DFT results

Al2ZrO5 in Cmcm, +3% biaxial strain in the (001) plane; DFT-PBEsol; volume per atom 11.5 Å³ per atom
Ge3Si3N8 in Cc, at 5 GPa; DFT-PBE; volume per atom 11.4 Å³ per atom
Sn4SeTe3 in P4/mmm, -4.5% biaxial strain in the (001) plane; PET-OMat-S (machine-learned potential); volume per atom 29.1 Å³ per atom
La1 Lu1 O3 in No. 156, +2% equibiaxial strain in (0001); WC; volume per atom 14.6 Å³ per atom
brookite TiO2 in No. 61; DFT-PBEsol; volume per atom 10.7 Å³ per atom [expt.: volume = 10.72 Å³/atom (diffraction)]
Ag1 Au1 Pt2 in No. 10, -1.5% equibiaxial strain in (001); DFT-PBEsol; volume per atom 15.5 Å³ per atom
Na2 Te1 in No. 225; MS2; volume per atom 31.8 Å³ per atom [expt.: volume = 32.60 Å³/atom (diffraction)]
In8Te2Se3S3 in Pm; PET-MAD-S 1.6+D3(BJ) (machine-learned potential); volume per atom 29.8 Å³ per atom